Computed values

When Li2La2Ti3O10 (I4/mmm) at ambient pressure is measured, a = 3.83, c = 26.56 Å (powder X-ray diffraction). With GGA-PBEsol, we obtain for Li2La2Ti3O10 (I4/mmm) (at 4 GPa) a lattice constant a of 3.823 Å, a lattice constant c of 25.55 Å, a density of 5.293 g/cm³, a mean distance to the nearest neighbour of 1.961 Å, a shortest distance from La to its first shell of neighbours of 2.499 Å and a longest distance from La to its first shell of neighbours of 2.844 Å.

Calculations on Ba2TiZrO6 (No. 123) (6 GPa) with GGA-PBEsol yield a lattice constant a of 4.060 Å, a lattice constant c of 8.053 Å, a density of 6.377 g/cm³, a mean distance to the nearest neighbour of 2.152 Å, a shortest distance from Ba to its first shell of neighbours of 2.805 Å and a longest distance from Ba to its first shell of neighbours of 2.914 Å.